DFT results

compound & symmetry & system & measured & theory & remark & result \\
\hline
V5B2Si & I4/mcm & -0.8% biaxial strain in the (100) plane & unstrained V5B2Si (T2, I4/mcm): a = 5.81, c = 10.79 Å (X-ray powder diffraction) & r²SCAN & - & c-axis lattice parameter 10.62 Å; calculated density 5.768 g/cm^3; ⟨d_NN⟩ 2.166 Å; shortest center-to-vertex distance in the Si coordination polyhedron 2.441 Å; longest Si bond length in the first coordination shell 2.655 Å; lattice strain perpendicular to the (100) planes 0.362 % \\
Co3NiAl4 intermetallic & R3 & -1.5% uniaxial strain along [11-20] & - & GGA-PBE & - & c-axis lattice parameter 7.991 Å; calculated density 5.883 g/cm^3; ⟨d_NN⟩ 2.389 Å; shortest center-to-vertex distance in the Co coordination polyhedron 2.372 Å; longest Co bond length in the first coordination shell 2.896 Å; mean strain normal to the load axis 0.493 % \\
ordered In0.5Al0.5P0.5Sb0.5 & P3m1 & +2% biaxial strain in the (10-10) plane & - & GGA-PBE & - & c-axis lattice parameter 7.278 Å; calculated density 4.266 g/cm^3; ⟨d_NN⟩ 2.596 Å; shortest center-to-vertex distance in the P coordination polyhedron 2.520 Å; longest P bond length in the first coordination shell 2.616 Å; lattice strain perpendicular to the (10-10) planes -1.437 % \\
HfTa4C2N3 & R3m & at 8 GPa & - & GGA-PBEsol & doubtful & c-axis lattice parameter 38.23 Å \\
SiO2 & I-4 & +0.75% biaxial strain in the (110) plane & unstrained SiO2 (hexagonal): density 2650 kg/m³ (298 K) & GGA-PBE & - & c-axis lattice parameter 5.124 Å; calculated density 1.979 g/cm^3; ⟨d_NN⟩ 1.624 Å; shortest center-to-vertex distance in the O coordination polyhedron 1.621 Å; longest O bond length in the first coordination shell 1.628 Å; lattice strain perpendicular to the (110) planes -0.102 % \\
Fe2CoNi intermetallic & P4/mmm & -0.5% biaxial strain in the (001) plane & - & GGA-PBE & doubtful & c-axis lattice parameter 5.566 Å; lattice strain perpendicular to the (001) planes 0.769 % \\
SbBN2 & P-62m & - & - & rev-vdW-DF2 & doubtful & c-axis lattice parameter 5.730 Å \\
Pb3Ti2SnO9 & P4mm & +2% biaxial strain in the (100) plane & - & GGA-PBEsol & - & c-axis lattice parameter 12.68 Å; calculated density 8.224 g/cm^3; ⟨d_NN⟩ 2.045 Å; shortest center-to-vertex distance in the Pb coordination polyhedron 2.493 Å; longest Pb bond length in the first coordination shell 3.215 Å; lattice strain perpendicular to the (100) planes -1.565 % \\
Se & C2/m & - & - & GGA-PBE & doubtful & c-axis lattice parameter 5.177 Å \\
magnesium titanium cobalt carbide MgTiCo6C2 & P4/mmm & +2% uniaxial strain along [100] & - & GGA-PBEsol & - & c-axis lattice parameter 7.420 Å; calculated density 7.199 g/cm^3; ⟨d_NN⟩ 2.005 Å; shortest center-to-vertex distance in the Ti coordination polyhedron 2.539 Å; longest Ti bond length in the first coordination shell 2.644 Å; mean strain normal to the load axis -0.445 % \\
TaNbCN & R3m & +1.5% biaxial strain in the (11-20) plane & - & LDA & - & c-axis lattice parameter 15.52 Å; calculated density 11.42 g/cm^3; ⟨d_NN⟩ 2.176 Å; shortest center-to-vertex distance in the Ta coordination polyhedron 2.152 Å; longest Ta bond length in the first coordination shell 2.271 Å; lattice strain perpendicular to the (11-20) planes -0.940 % \\
In3P2As & I-4m2 & -0.8% biaxial strain in the (100) plane & - & r²SCAN & - & c-axis lattice parameter 17.76 Å; calculated density 5.053 g/cm^3; ⟨d_NN⟩ 2.566 Å; shortest center-to-vertex distance in the As coordination polyhedron 2.612 Å; longest As bond length in the first coordination shell 2.619 Å; lattice strain perpendicular to the (100) planes 0.565 % \\
tetragonal PbTiO3 & P4mm & - & a = 3.902, c = 4.143 Å (tetragonal perovskite) & GGA-PBEsol & doubtful & c-axis lattice parameter 4.191 Å \\
CdHgO2 & P4/mmm & +2.25% uniaxial strain along [100] & - & GGA-PBEsol & - & c-axis lattice parameter 4.720 Å; calculated density 10.43 g/cm^3; ⟨d_NN⟩ 2.360 Å; shortest center-to-vertex distance in the Cd coordination polyhedron 2.360 Å; longest Cd bond length in the first coordination shell 2.413 Å; mean strain normal to the load axis -0.865 % \\
manganese iron tin nitride Mn3Fe3Sn2N2 & P-4m2 & +0.8% biaxial strain in the (100) plane & - & GGA-PBE & - & c-axis lattice parameter 7.906 Å; calculated density 8.199 g/cm^3; ⟨d_NN⟩ 2.118 Å; shortest center-to-vertex distance in the Fe coordination polyhedron 1.943 Å; longest Fe bond length in the first coordination shell 1.970 Å; lattice strain perpendicular to the (100) planes -0.603 % \\
ordered Ba0.5Sr0.5TiO3 & P4mm & +2.4% uniaxial strain along [100] & - & GGA-PBE & - & c-axis lattice parameter 8.077 Å; calculated density 5.369 g/cm^3; ⟨d_NN⟩ 2.085 Å; shortest center-to-vertex distance in the O coordination polyhedron 1.814 Å; longest O bond length in the first coordination shell 2.033 Å; mean strain normal to the load axis -0.863 % \\
MnSO4 & Cmcm & spins ferromagnetic & MnSO4 (Cmcm): a = 5.267, b = 8.046, c = 6.848 Å (diffraction, on the paper's own axes) & r²SCAN & doubtful & c-axis lattice parameter 6.780 Å \\
14H-SiC & - & +1.5% biaxial strain in the (10-10) plane & unstrained SiC (2H wurtzite, P63mc): density 3.2 g/cm³ (single crystal, X-ray density, X-ray diffraction); unstrained SiC (P3m1): a = 3.08, c = 35.277 Å (diffraction) & GGA-PBE & - & c-axis lattice parameter 35.96 Å; calculated density 3.093 g/cm^3; ⟨d_NN⟩ 1.900 Å; shortest center-to-vertex distance in the C coordination polyhedron 1.899 Å; longest C bond length in the first coordination shell 1.928 Å; lattice strain perpendicular to the (10-10) planes -0.459 % \\
thallium barium copper oxide Tl2Ba2CuO6 & I4/mmm & +1.5% biaxial strain in the (100) plane & unstrained Tl2Ba2CuO6 (I4/mmm): a = 3.87, c = 23.24 Å (single crystal, single-crystal X-ray diffraction), density 8.06 g/cm³ & GGA-PBE & - & c-axis lattice parameter 24.16 Å; calculated density 7.574 g/cm^3; ⟨d_NN⟩ 2.144 Å; shortest center-to-vertex distance in the O coordination polyhedron 1.931 Å; longest O bond length in the first coordination shell 2.073 Å; lattice strain perpendicular to the (100) planes -1.073 % \\
ordered SrZr0.5Ti0.5O3 & I4/m & -0.75% uniaxial strain along [110] & - & r²SCAN & - & c-axis lattice parameter 8.130 Å; calculated density 5.283 g/cm^3; ⟨d_NN⟩ 2.106 Å; shortest center-to-vertex distance in the Ti coordination polyhedron 1.953 Å; longest Ti bond length in the first coordination shell 1.976 Å; mean strain normal to the load axis 0.155 % \\
CsMnSb & P4/nmm & - & c = 8.891 Å (powder, 10 K, neutron diffraction) & GGA-PBEsol & doubtful & c-axis lattice parameter 9.028 Å \\
nickel indium arsenide Ni6InAs & P4/mmm & +2.4% biaxial strain in the (100) plane & - & GGA-PBEsol & - & c-axis lattice parameter 7.371 Å; calculated density 9.411 g/cm^3; ⟨d_NN⟩ 2.486 Å; shortest center-to-vertex distance in the In coordination polyhedron 2.549 Å; longest In bond length in the first coordination shell 2.670 Å; lattice strain perpendicular to the (100) planes -2.991 % \\
ordered AlTe0.5Se0.5 & R3m & - & - & PBE+D3(BJ) & doubtful & c-axis lattice parameter 24.97 Å \\
Na2MnNiO4 & I-4m2 & -2.4% biaxial strain in the (100) plane & - & GGA-PBEsol & - & c-axis lattice parameter 8.317 Å; calculated density 4.901 g/cm^3; ⟨d_NN⟩ 1.908 Å; shortest center-to-vertex distance in the Ni coordination polyhedron 1.843 Å; longest Ni bond length in the first coordination shell 1.861 Å; lattice strain perpendicular to the (100) planes 1.568 % \\
lithium tin oxide Li8SnO6 & R-3 & -2% biaxial strain in the (10-10) plane & unstrained Li8SnO6 (R-3): a = 5.464, c = 15.267 Å (diffraction) & GGA-PBEsol & - & c-axis lattice parameter 14.97 Å; calculated density 3.510 g/cm^3; ⟨d_NN⟩ 1.904 Å; shortest center-to-vertex distance in the O coordination polyhedron 1.840 Å; longest O bond length in the first coordination shell 2.123 Å; lattice strain perpendicular to the (10-10) planes 1.381 % \\
In2S3 & R-3m & +1% uniaxial strain along [1-100] & unstrained In2S3 (β, I41/amd): density 4.613 g/cm³ (single crystal) & PBE+D3(BJ) & - & c-axis lattice parameter 26.29 Å; calculated density 4.880 g/cm^3; ⟨d_NN⟩ 2.582 Å; shortest center-to-vertex distance in the In coordination polyhedron 2.523 Å; longest In bond length in the first coordination shell 2.856 Å; mean strain normal to the load axis -0.312 % \\
magnesium zinc oxide Mg6ZnO7 & R-3m & +1% biaxial strain in the (11-20) plane & - & GGA-PBE & - & c-axis lattice parameter 52.14 Å; calculated density 3.905 g/cm^3; ⟨d_NN⟩ 2.131 Å; shortest center-to-vertex distance in the O coordination polyhedron 2.118 Å; longest O bond length in the first coordination shell 2.187 Å; lattice strain perpendicular to the (11-20) planes -0.449 % \\
AlCoNi intermetallic & I4mm & - & - & GGA-PBEsol & doubtful & c-axis lattice parameter 8.777 Å \\
cobalt nickel silicide Co3Ni2Si10 & R-3m & -3% biaxial strain in the (11-20) plane & - & LDA & - & c-axis lattice parameter 44.61 Å; calculated density 5.323 g/cm^3; ⟨d_NN⟩ 2.227 Å; shortest center-to-vertex distance in the Si coordination polyhedron 2.204 Å; longest Si bond length in the first coordination shell 2.647 Å; lattice strain perpendicular to the (11-20) planes 2.318 % \\
MnZn3 & P4/mmm & +1.5% biaxial strain in the (100) plane & - & GGA-PBE & - & c-axis lattice parameter 3.719 Å; calculated density 7.433 g/cm^3; ⟨d_NN⟩ 2.670 Å; shortest center-to-vertex distance in the Zn coordination polyhedron 2.670 Å; longest Zn bond length in the first coordination shell 2.747 Å; lattice strain perpendicular to the (100) planes -1.192 % \\
ScInO3 & R3c & +1.5% biaxial strain in the (10-10) plane & - & GGA-PBEsol & - & c-axis lattice parameter 14.65 Å; calculated density 5.567 g/cm^3; ⟨d_NN⟩ 2.081 Å; shortest center-to-vertex distance in the O coordination polyhedron 2.062 Å; longest O bond length in the first coordination shell 2.294 Å; lattice strain perpendicular to the (10-10) planes -1.355 % \\
gallium aluminum oxide GaAlO3 & R32 & -1.2% biaxial strain in the (11-20) plane & - & GGA-PBEsol & - & c-axis lattice parameter 26.21 Å; calculated density 5.335 g/cm^3; ⟨d_NN⟩ 1.874 Å; shortest center-to-vertex distance in the Ga coordination polyhedron 1.886 Å; longest Ga bond length in the first coordination shell 2.082 Å; lattice strain perpendicular to the (11-20) planes 0.853 % \\